With r²SCAN, we obtain for tetragonal HfV2N (P4/nmm) (fixed TiV2N cell) (remark: without LO-TO splitting) a highest optical phonon frequency at Γ of 644 1/cm.
Calculations on tetragonal YCo2SiAs (I4mm) with r²SCAN (remark: without LO-TO splitting) yield a highest optical phonon frequency at Γ of 392 1/cm.
Calculations on Fe6Al3VSi2 (Cmmm) with GGA-PBEsol (remark: without LO-TO splitting) yield a highest optical phonon frequency at Γ of 400 1/cm.
Calculations on cubic ZrRuFeSn (F-43m) (uniaxially strained by +0.8% along [110]) with MACE-MPA-0 (machine-learned potential) (remark: without LO-TO splitting) yield a highest optical phonon frequency at Γ of 199 1/cm.
With SevenNet-0 (machine-learned potential), we obtain for SrCaAu2Ga2 (P-3m1) (+0.75% uniaxial strain along [1-100]) (remark: without LO-TO splitting) a highest optical phonon frequency at Γ of 175 1/cm.
With SevenNet-l3i5 (machine-learned potential), we obtain for tetragonal BaAg2Sn2 (I4/mmm) (remark: without LO-TO splitting) a highest optical phonon frequency at Γ of 139 1/cm.
With r²SCAN, we obtain for SrCu2O2 (I41/amd) (+0.5% biaxial strain in the (001) plane) (remark: without LO-TO splitting) a highest optical phonon frequency at Γ of 614 1/cm.
Calculations on trigonal Mg2SeBr2 (P-3m1) with rev-vdW-DF2 (remark: without LO-TO splitting) yield a highest optical phonon frequency at Γ of 330 1/cm.
With PET-MAD-S 1.6 (machine-learned potential), we obtain for tetragonal Ba2Ga (I4/mcm) (remark: without LO-TO splitting) a highest optical phonon frequency at Γ of 102 1/cm.
With GGA-PBEsol, we obtain for tetragonal HfCuSi2 (P4/nmm) (biaxially strained by +2.4% in the (001) plane) (remark: without LO-TO splitting) a highest optical phonon frequency at Γ of 346 1/cm.
With GGA-PBEsol, we obtain for hexagonal SrRuZn (P-6m2) (remark: without LO-TO splitting) a highest optical phonon frequency at Γ of 234 1/cm.
Calculations on Li2InRhO4 (P2/m) with SevenNet-0 (machine-learned potential) (remark: without LO-TO splitting) yield a highest optical phonon frequency at Γ of 464 1/cm.
Calculations on cubic NbCo2Pt (Fm-3m) with GGA-PBEsol (remark: without LO-TO splitting) yield a highest optical phonon frequency at Γ of 185 1/cm.
Experiment gives TiO2 (C2/m) a highest zone-centre phonon of 857 cm⁻¹ (nanostructure, Raman spectroscopy). Calculations on TiO2(B) (C2/m) (+2.25% shear strain between [001] and [010]) with r²SCAN (remark: without LO-TO splitting) yield a highest optical phonon frequency at Γ of 850 1/cm.
With GGA-PBEsol, we obtain for cubic Sr2TiPbO6 (Fm-3m) (remark: without LO-TO splitting) a highest optical phonon frequency at Γ of 795 1/cm.
With r²SCAN, we obtain for monoclinic TlRbBi2S4 (C2) (fixed CsRbBi2S4 cell) (remark: without LO-TO splitting) a highest optical phonon frequency at Γ of 302 1/cm.
Calculations on trigonal InGa5As3Sb3 (P3m1) with N12 (remark: without LO-TO splitting) yield a highest optical phonon frequency at Γ of 257 1/cm.
Experimentally, unstrained C (diamond, Fd-3m) has a highest zone-centre phonon of 1332 cm⁻¹ (single crystal, Raman). Calculations on C (Fd-3m) (+2.4% uniaxial strain along [111], other dimensions held) with DFT-LDA (remark: without LO-TO splitting) yield a highest optical phonon frequency at Γ of 1310 1/cm.
Calculations on LiNbO3-type ZnTiO3 (R3c) (+0.8% uniaxial strain along [1-100]) with GGA-PBEsol (remark: without LO-TO splitting) yield a highest optical phonon frequency at Γ of 764 1/cm.
With r²SCAN, we obtain for monoclinic Ba4ZnCuO6 (C2/m) (remark: without LO-TO splitting) a highest optical phonon frequency at Γ of 533 1/cm.
Calculations on WNi6Zn (P4/mmm) (+1% biaxial strain in the (001) plane) with PET-OMat-S (machine-learned potential) (remark: without LO-TO splitting) yield a highest optical phonon frequency at Γ of 273 1/cm.
With GGA-PBEsol, we obtain for tetragonal Pt2Cu2Al (I4/mmm) (fixed Co2Cu2Al cell) (remark: without LO-TO splitting) a highest optical phonon frequency at Γ of 443 1/cm.
Calculations on V3Ta5 (P4/mmm) with GGA-PBEsol (remark: without LO-TO splitting) yield a highest optical phonon frequency at Γ of 229 1/cm.
With rVV10, we obtain for Bi2OSe2 (C2/m) (on the lattice of Bi2OS2) (remark: without LO-TO splitting) a highest optical phonon frequency at Γ of 502 1/cm.
Calculations on Sr2N2Cl (C2/c) with GGA-PBEsol (remark: without LO-TO splitting) yield a highest optical phonon frequency at Γ of 1290 1/cm.
With r²SCAN, we obtain for V3Fe5 (R32) (remark: doubtful; without LO-TO splitting) a highest optical phonon frequency at Γ of 297 1/cm.
With HSE, we obtain for rhombohedral La2AsTe (R-3m) (biaxially strained by -0.5% in the (11-20) plane) (remark: without LO-TO splitting) a highest optical phonon frequency at Γ of 178 1/cm.
With GGA-PBEsol, we obtain for tetragonal InAlP2 (I-42d) (remark: without LO-TO splitting) a highest optical phonon frequency at Γ of 438 1/cm.
With PET-OMAD-S (machine-learned potential), we obtain for trigonal RbMgSbI6 (P312) (pressure: 6 GPa) (remark: without LO-TO splitting) a highest optical phonon frequency at Γ of 273 1/cm.
Calculations on tetragonal AgCuSn (I4mm) with HSE (remark: without LO-TO splitting) yield a highest optical phonon frequency at Γ of 158 1/cm.
With GGA-PBEsol, we obtain for trigonal Hg2Mg4SeTe5 (P3m1) (remark: without LO-TO splitting) a highest optical phonon frequency at Γ of 293 1/cm.
Calculations on hexagonal Y2Ni2Te (P-6m2) (biaxially strained by +1% in the (0001) plane) with GGA-PBEsol (remark: without LO-TO splitting) yield a highest optical phonon frequency at Γ of 245 1/cm.